| crystal | space group | theory | volume per atom [Å³ per atom] | experiment |
|---|---|---|---|---|
| half-Heusler ZrIrAs | F4̄3m, #216 | r2SCAN meta-GGA | 19.1 | - |
| BaSeF | C2/m, #12 | r2SCAN meta-GGA | 25.1 | - |
| SrPbHg₆Ti₈O₂₄ | R3, #146 | r2SCAN meta-GGA | 12.7 | - |
| Ru3Sn4Sb3 | Im-3m | r2SCAN+rVV10 | 20.5 | - |
| LiMn₃Ge₂Te₆ | C2/m, #12 | r2SCAN meta-GGA | 25.2 | - |
| Zr₂CS MAX phase | - | r2SCAN meta-GGA | 15.5 | volume = 15.12 Å³/atom (diffraction) |
| Mn₂VO₆ | P4₂/mnm, #136 | r2SCAN+U | 9.5 | - |
| CaUF₆ | P31m, #157 | r2SCAN+U | 12.6 | - |
| TaOBr₃ | P4₂/m, #84 | r2SCAN meta-GGA | 32.6 | - |
| LiCuSi | Pnma, #62 | r2SCAN meta-GGA | 14.0 | - |
| Heusler Co2HfSn | Fm-3m | r2SCAN meta-GGA | 15.1 | volume = 15.03 Å³/atom (diffraction) |
| CoFe3IrS13 | P21 | r2SCAN meta-GGA | 15.8 | - |